1. ellisite (Tl$_3$AsS$_3$): rSCAN volume 28 A^3/atom; vs expt.: volume 26.41 Å³/atom (diffraction)
2. B1 RbCl, 4.5 GPa: PBE volume 31 A^3/atom; vs expt.: RbCl (Fm-3m) at ambient pressure: volume 35.63 Å³/atom (diffraction)
3. hafnium titanium silicide (HfTi$_7$Si$_8$) (#47), uniaxially strained by +0.8% along [010]: PET-MAD-S 1.6 (machine-learned potential) volume 15 A^3/atom
4. indium gallium antimonide (InGa$_2$Sb$_3$) (#156): PBEsol volume 30 A^3/atom
5. CsCl-type CoSi: PBEsol volume 11 A^3/atom
6. Ge (I4/mmm): MACE-MPA-0+D3(BJ) (machine-learned potential) volume 24 A^3/atom; vs expt.: Ge (Fd-3m): volume 22.63 Å³/atom (298 K, diffraction)
7. GeSi14C (P3m1), +0.8% uniaxial strain along [11-20]: GFN1-xTB (tight binding) (remark: doubtful: the cells may differ in a second way, such as a distortion that only some of them made, so their differences needn't come from the stated change) volume 21 A^3/atom
8. gold indium selenide (AuIn$_5$Se$_8$) (#216): PBEsol volume 26 A^3/atom
9. Si$_6$C$_5$Ge (#156): rev-vdW-DF2 volume 12 A^3/atom
10. gallium aluminum arsenide (Ga$_5$AlAs$_6$) (#21), ε$_{biax}$ = -1% in the (001) plane: GFN1-xTB (tight binding) volume 23 A^3/atom
11. 2H-SiC, ε$_{biax}$ = -0.8% in the (10$\bar{1}$0) plane: PBEsol volume 10 A^3/atom; vs expt.: unstrained SiC (P63mc): volume 10.34 Å³/atom (diffraction)
12. calcium cadmium arsenide (CaCd$_2$As$_2$) (#164), ε$_{biax}$ = -1% in the (0001) plane: SevenNet-0 (machine-learned potential) volume 25 A^3/atom; vs expt.: unstrained CaCd2As2 (P-3m1): volume 23.99 Å³/atom (diffraction)
13. strontium cadmium arsenide (SrCd$_2$As$_2$) (#164): PBEsol volume 25 A^3/atom
14. NiCoGeSi (#6): MACE-MPA-0 (machine-learned potential) volume 13 A^3/atom
15. strontium hafnium titanium oxide (Sr$_3$HfTi$_2$O$_9$) (#123), uniaxially strained by +1.2% along [001]: SevenNet-0 (machine-learned potential) volume 13 A^3/atom
16. intermetallic Zr$_4$Al$_3$ (#191), ε$_{biax}$ = +2.4% in the (0001) plane: PBEsol volume 20 A^3/atom
17. intermetallic TlPb$_3$ (#225): PBE volume 32 A^3/atom
18. indium sulfide (InS) (#160): PET-OMAD-S+D3(BJ) (machine-learned potential) volume 25 A^3/atom; vs expt.: InS (Pnnm): volume 23.29 Å³/atom (diffraction)
19. SnGeSi (#156): r2SCAN volume 26 A^3/atom
20. 3R-MoS$_2$, ε$_{biax}$ = -2% in the (0001) plane: PET-MAD-S 1.6+D3(BJ) (machine-learned potential) volume 17 A^3/atom; vs expt.: unstrained MoS2 (R3m): volume 17.61 Å³/atom (diffraction)
21. KO$_4$I (#88): PBE volume 19 A^3/atom; vs expt.: volume 17.49 Å³/atom (diffraction)
22. hafnium platinum selenide (HfPtSe$_4$) (#10), ε$_{biax}$ = +1% in the (100) plane: rVV10 volume 24 A^3/atom
23. AgCuSn (I4mm), at 16 GPa: PBEsol volume 15 A^3/atom
24. AuPF$_4$ (#65): PET-MAD-S 1.6+D3(BJ) (machine-learned potential) volume 15 A^3/atom
25. tungsten molybdenum silicide (WMo$_2$Si$_6$) (#21), ε$_{biax}$ = +1% in the (010) plane: PET-OMat-S (machine-learned potential) volume 14 A^3/atom
26. tin germanide (SnGe) (#156): GFN1-xTB (tight binding) volume 29 A^3/atom
27. C49 TiSi2 (Cmcm): r2SCAN volume 14 A^3/atom; vs expt.: TiSi2 (Fddd): volume 14.14 Å³/atom (diffraction)
28. AlB$_2$N$_2$P (#156): MACE-MPA-0 (machine-learned potential) volume 9 A^3/atom
29. Al$_3$B$_3$N$_4$Sb$_2$ (#38): PBE+D3(BJ) volume 14 A^3/atom
30. NiTeSe (#156): PBE volume 21 A^3/atom
31. SiO2 (Pna21), -1.5% biaxial strain in the (001) plane: PBE volume 15 A^3/atom; vs expt.: unstrained SiO2 (P3121): volume 12.58 Å³/atom (diffraction)
32. aluminum gallium nitride (Al$_4$GaN$_5$) (#166): PET-MAD-S 1.6 (machine-learned potential) volume 8 A^3/atom